First-principles data

| Crystal | Symmetry | System | experimental value | Method | Remark | Result |
|---|---|---|---|---|---|---|
| cubic TaC | - | (111) plane strained biaxially by -3.6% | - | rev-vdW-DF2 | - | DOS near EF (about ±0.2 eV) 0.290 states/eV per atom; average band velocity magnitude at EF 10.05 10⁵ m/s; strain energy per atom 63.30 meV atom⁻¹; mean in-plane normal stress in the tension-positive convention -26.71 GPa |
| Fr₂AgBr₆ | Fm-3m | - | - | DFT (PBEsol) | - | atomic volume 32.7 Å³ per atom |
| SnMo3S2Se6 | P-6m2 | - | - | r2SCAN+D3(BJ) | - | E_f -0.57 eV atom⁻¹ |
| V₂MoO₈ | C2/m | at a pressure of 6 GPa | V2MoO8 (Cmm2) at ambient pressure: volume 13.18 Å³/atom (diffraction) | PET-OMAD-S (machine-learned potential) | - | atomic volume 12.0 Å³ per atom |
| Sn₅Ge₁₀Pb | P3m1 | (0001) plane strained biaxially by -1% | - | DFT (r2SCAN) | - | atomic volume 27.2 Å³ per atom |
| 9R-ZnS | - | - | ZnS (F-43m): longitudinal speed of sound 5.398 km/s (295 K, Voigt-Reuss-Hill average of measured elastic constants), transverse speed of sound 2.78 km/s (from the shear modulus and density); ZnS (cubic, F-43m): Debye temperature 330 K; ZnS (phase not stated): Poisson's ratio 0.29 (CVD) | SOGGA | - | elastic stiffness coefficient c33 149.1 GPa; elastic stiffness coefficient c44 28.44 GPa; isotropic Poisson ratio (VRH) 0.318; longitudinal wave velocity of the polycrystalline aggregate 5.432 km/s; polycrystalline transverse sound velocity 2.805 km/s; ΘD (elastic) 350.1 K |
| ScSbSe3 | - | sheet | - | PET-OMAD-S (machine-learned potential) | without LO-TO splitting | ω_max(Γ) 272 cm-1 |
| IrSi | P2₁/c | - | - | TASK | - | DOS near EF (about ±0.2 eV) 0.080 states/eV per atom |